Simulation summary

Ra2HgO2I2 (C2/m); r2SCAN+rVV10; volume: 31 Å³ per atom
trigonal KTlCaBr₆ (P-31c, no. 163); r2SCAN+rVV10; volume: 35 Å³ per atom
monoclinic Ba₂Hg₃Pd₇O₁₄ (C2/m, no. 12); r2SCAN; volume: 14 Å³ per atom; vs measured: volume 13.79 Å³/atom (diffraction)
YZnInTe3 (P21/m); r2SCAN+rVV10; volume: 32 Å³ per atom
orthorhombic Na₅VCl₈ (Cmmm, no. 65); r2SCAN+U+rVV10; volume: 24 Å³ per atom
orthorhombic V₃PtN (Pmmm, no. 47); r2SCAN; volume: 12 Å³ per atom
monoclinic Pb₂ZnO₂Br₂ (C2/m, no. 12); r2SCAN+rVV10; volume: 21 Å³ per atom
orthorhombic VCoP₂ (Pmc2₁, no. 26); r2SCAN; volume: 12 Å³ per atom
orthorhombic Sr₂IrCuAl₄ (Amm2, no. 38); r2SCAN; volume: 22 Å³ per atom
monoclinic SrSiS₃ (C2/m, no. 12); r2SCAN; volume: 24 Å³ per atom
orthorhombic PbGa₂S₄ (Fddd, no. 70); r2SCAN; volume: 23 Å³ per atom
tetragonal Ta₄MoMn (P4/mmm, no. 123); r2SCAN; volume: 16 Å³ per atom
LaNiAg2 (Cmcm); r2SCAN; volume: 20 Å³ per atom
SrAu4Sb (F-43m); r2SCAN; volume: 22 Å³ per atom
trigonal RbTmSnCl₆ (P312, no. 149); r2SCAN+rVV10; volume: 33 Å³ per atom
cubic Zr₆Zn₂₃B (Fm-3m, no. 225); r2SCAN; volume: 15 Å³ per atom